Computed values

We ran optB88-vdW on C$_{5}$Ge$_{4}$Si (No. 160) and found that its calculated band-gap energy is 0.00 eV. We ran HSE06 on Sc2STe2 (R-3m) and found that its calculated band-gap energy is 0.47 eV. When tantalum niobium sulfide (TaNbS$_{4}$) (No. 164) (+2% biaxial strain in the (0001) plane) is calculated with HSE12s, the calculated band-gap energy is 0.00 eV. We ran HSE12s on tantalum copper silicide (TaCuSi) (No. 194) (on the lattice of HfCuSi) and found that its calculated band-gap energy is 0.00 eV. When cesium silver bismuth chloride double perovskite (-2.25% biaxial strain in the (001) plane, other dimensions held) is calculated with evGW@r2SCAN, the calculated band-gap energy is 3.79 eV. As measured, unstrained Cs2AgBiCl6 (Fm-3m) has an optical gap of 2.61 eV (UV-vis absorption). We ran r2SCAN on the Au-Ag compound AuAg$_{5}$ (No. 12) (at 16 GPa) and found that its calculated band-gap energy is 0.00 eV. When the Ru-Rh-Ni compound Ru$_{4}$RhNi (No. 156) (at 5 GPa) is calculated with HSE06, the calculated band-gap energy is 0.00 eV. When the In-Ga compound InGa$_{2}$ (No. 139) is calculated with HSE06, the calculated band-gap energy is 0.00 eV. When NaSrHfNbO6 (P42/mmc) is calculated with PBEsol, the calculated band-gap energy is 2.43 eV. When foordite (tin niobate) (-3.6% uniaxial strain along [100]) is calculated with HSE12, the calculated band-gap energy is 2.73 eV. Experiment gives unstrained SnNb2O6 (C2/c) an optical gap of 2.3 eV (powder, diffuse reflectance). When diiron silicide (Fe$_{2}$Si) (No. 164) (-0.8% uniaxial strain along [0001]) is calculated with OFR2, the calculated band-gap energy is 0.00 eV. When C$_{52}$H$_{46}$O$_{4}$ (No. 2) (at 3 GPa) is calculated with HSE06+D3(BJ), the calculated band-gap energy is 2.49 eV. When Pb3Cd2S3Te2 (R3m) is calculated with WC, the calculated band-gap energy is 0.54 eV. When lithium cadmium telluride (Li$_{2}$CdTe$_{2}$) (No. 11) is calculated with GW (G0W0 from HSE06), the calculated band-gap energy is 1.74 eV. We ran HSE06 on AsCNbZr (No. 186) and found that its calculated band-gap energy is 0.00 eV. When GeC (P3m1) (at 2 GPa) is calculated with LAK, the calculated band-gap energy is 2.68 eV. When C2N4O4Te3 (C2/c) (-1.2% uniaxial strain along [010]) is calculated with HSE06+D3, the calculated band-gap energy is 1.28 eV. When lithium sodium tantalum sulfide (LiNaTa$_{2}$S$_{6}$) (No. 38) is calculated with HSE06@PBE, the calculated band-gap energy is 2.44 eV. We ran LDA on neptunium disilicide (NpSi$_{2}$) (No. 15) (+1.5% biaxial strain in the (001) plane) and found that its calculated band-gap energy is 0.00 eV. We ran HSE06 on the Ni-Sn compound Ni$_{3}$Sn (No. 225) (at 16 GPa) and found that its calculated band-gap energy is 0.00 eV. Measurements on Ni3Sn (P63/mmc) at ambient pressure find a band gap of 0 eV (a metal, no gap). We ran PBE0 on AgO$_{2}$Rb$_{5}$Te (No. 123) and found that its calculated band-gap energy is 3.10 eV. We ran PBEsol on ε-cobalt (No. 213) (-2.4% biaxial strain in the (001) plane) and found that its calculated band-gap energy is 0.00 eV. Experiment gives unstrained Co (P63/mmc) a band gap of 0 eV (a metal, no gap). We ran r2SCAN0 on tetragonal strontium stannate (No. 140) (at 6 GPa) and found that its calculated band-gap energy is 5.21 eV. In experiments on SrSnO3 (Pnma) at ambient pressure, the band gap is 3.9 eV (powder, 295 K, UV-Vis-NIR reflectance). We ran HISS on C$_{4}$H$_{14}$I$_{2}$CoN$_{2}$O$_{6}$ (No. 14) and found that its calculated band-gap energy is 5.20 eV.